{"formula": "alpha-quartz silica", "sg": "P3_221, no. 154", "case": "under 1.5 GPa pressure", "xc": "HSE06@PBE", "calculated electronic band gap [eV]": 8.00, "experiment": "SiO2 (quartz, P3121) at ambient pressure: band gap = 9.0 eV (approximate)"}
{"formula": "SnGeSi2O8", "sg": "C2, no. 5", "xc": "HSE06@PBE", "calculated electronic band gap [eV]": 5.25}
{"formula": "PtLaMg6", "sg": "Amm2, no. 38", "case": "under 1.5 GPa pressure", "xc": "PW91", "calculated electronic band gap [eV]": 0.00}
{"formula": "AlBP2", "sg": "Pm, no. 6", "case": "[001] axis strained uniaxially by +1%", "xc": "DFT (LDA)", "calculated electronic band gap [eV]": 0.48}
{"formula": "h-boron nitride", "xc": "hybrid DFT (HSE06)", "calculated electronic band gap [eV]": 4.73, "experiment": "band gap = 5.9 eV (hexagonal)"}
{"formula": "In2Al3P4As", "sg": "R3m", "case": "on the lattice of Ga2Al3P4As", "xc": "B3LYP", "calculated electronic band gap [eV]": 2.42}
{"formula": "Mn2NH", "sg": "R-3m, no. 166", "xc": "DFT (r2SCAN)", "calculated electronic band gap [eV]": 0.00}
{"formula": "double perovskite BYNO", "case": "ε_biax = -0.75% in the (110) plane", "xc": "DFT (PBEsol)", "calculated electronic band gap [eV]": 2.90, "experiment": "unstrained Ba2YNbO6 (Fm-3m): band gap = 3.8 eV (powder, diffuse reflectance)"}
{"formula": "anatase-type zirconia", "sg": "I4_1/amd, no. 141", "xc": "PBE0", "calculated electronic band gap [eV]": 6.35, "experiment": "ZrO2 (P21/c): band gap = 5.5 eV"}
{"formula": "SnSiGeO6", "sg": "P1", "case": "-3% biaxial strain in the (001) plane", "xc": "HSE06@PBE", "calculated electronic band gap [eV]": 4.92}
{"formula": "AlGa2N3", "sg": "P6_3mc, no. 186", "case": "ε_biax = -3% in the (10-10) plane", "xc": "HSE06@PBE", "calculated electronic band gap [eV]": 4.06, "experiment": "AlGa2N3 (alloy, P63mc): band gap = 4.09 eV (film, photoluminescence peak)"}
{"formula": "Co2GeSi", "sg": "Pmn2_1, no. 31", "xc": "MS2", "calculated electronic band gap [eV]": 0.00}
{"formula": "NbTaLiAgO6", "sg": "R3, no. 146", "xc": "DFT (PBEsol)", "calculated electronic band gap [eV]": 2.21}
{"formula": "Cd2PI", "sg": "R3m", "case": "+0.75% biaxial strain in the (0001) plane", "xc": "PBE+D3(BJ)", "calculated electronic band gap [eV]": 0.24}
{"formula": "CuInSe2 (copper indium diselenide)", "sg": "P-4m2, no. 115", "case": "under 2 GPa pressure", "xc": "vdW-DF2", "calculated electronic band gap [eV]": 0.00, "experiment": "CuInSe2 (chalcopyrite, I-42d) at ambient pressure: band gap = 1.04 eV"}
{"formula": "Sn7Se6Te", "sg": "C2/m, no. 12", "xc": "DFT (LDA)", "calculated electronic band gap [eV]": 0.00}